Computed values

formula & space group & system & experiment & theory & remark & ρ(300 K) [uOhm cm] \\
\hline
In2Ni3Sn & No. 187 & - & - & DFT-PBEsol & - & 9.7 \\
B11 ZrAg & P4/nmm & - & - & DFT-r2SCAN & - & 16.2 \\
C2HfNb & No. 141 & - & - & DFT-PBEsol & - & 21.3 \\
alpha-Zr & P63/mmc & +1% biaxial strain in the (0001) plane & unstrained Zr (hcp, P63/mmc): resistivity 40 μΩ cm (293 K) & DFT-r2SCAN & - & 46.6 \\
bct In & - & sheared by +3% between the [001] and [100] axes & unstrained In (slightly distorted fcc, I4/mmm): resistivity 8.33 μΩ cm (273 K, conductivity) & DFT-PBEsol & doubtful & 7.7 \\
Mo2NbTi & No. 225 & - & - & DFT-r2SCAN & - & 13.8 \\
Cu & - & +1.6% biaxial strain parallel to (001), zero out-of-plane strain & unstrained Cu (Fm-3m): resistivity 1.68 μΩ cm (bulk) & DFT-r2SCAN & - & 1.9 \\
face-centered cubic Hf & - & - & Hf (hcp, P63/mmc): resistivity 35.1 μΩ cm (298 K) & DFT-r2SCAN & - & 30.2 \\
AlNaSi & No. 129 & +2% biaxial strain parallel to (001), zero out-of-plane strain & unstrained AlNaSi (anti-PbFCl type, tetragonal, P4/nmm): resistivity 900 μΩ cm (single crystal, in the basal plane, 300 K, four-terminal resistivity) & DFT-PBEsol & doubtful & 91.7 \\
hcp Re & No. 194 & 10 GPa & Re (P63/mmc) at ambient pressure: resistivity 19.14 μΩ cm (293 K) & DFT-r2SCAN & - & 12.7 \\
NTi & - & biaxial ε∥ = +0.5%, (110) plane & unstrained NTi (rock-salt, Fm-3m): resistivity 25 μΩ cm & DFT-PBEsol & - & 14.8 \\
TiNbB & P3m1 & on the lattice of TiNbC & - & DFT-r2SCAN & - & 33.3 \\
CNb2Si & No. 187 & - & - & DFT-PBEsol & - & 47.5 \\
B2Hf & No. 191 & lattice fixed to that of TiB2 & unstrained B2Hf (hexagonal, P6/mmm): resistivity 9 μΩ cm & DFT-r2SCAN & - & 3.0 \\
face-centered cubic Li & - & - & Li (bcc, Im-3m): resistivity 9.28 μΩ cm (293 K) & DFT-PBEsol & - & 9.8 \\
NiZr2 & No. 140 & 6 GPa & - & DFT-PBEsol & - & 57.8 \\
hcp Ca & - & starting from hexagonal close packing & Ca (fcc, Fm-3m): resistivity 3.43 μΩ cm (273 K) & DFT-r2SCAN & - & 8.5 \\
breithauptite (NiSb) & - & 5 GPa & - & DFT-PBEsol & - & 7.7 \\
β′-AgMg & - & - & resistivity 4.873 μΩ cm & DFT-r2SCAN & - & 3.8 \\
B2Y & No. 191 & lattice fixed to that of ScB2 & unstrained B2Y (phase not stated): resistivity 39 μΩ cm (298 K, probably sintered sample) & DFT-PBEsol & - & 16.3 \\
body-centered cubic V & - & under uniaxial strain of +1% in the [001] direction & unstrained V (bcc, Im-3m): resistivity 20.1 μΩ cm (300 K, recommended, pure, corrected for thermal expansion) & DFT-PBEsol & - & 24.1 \\
TaMoN & P3m1 & - & - & DFT-PBEsol & - & 32.8 \\
Hf2CO & P-3m1 & on the lattice of Hf2CN & - & DFT-PBEsol & - & 39.6 \\
NbSiTa & No. 156 & - & - & DFT-PBEsol & - & 23.3 \\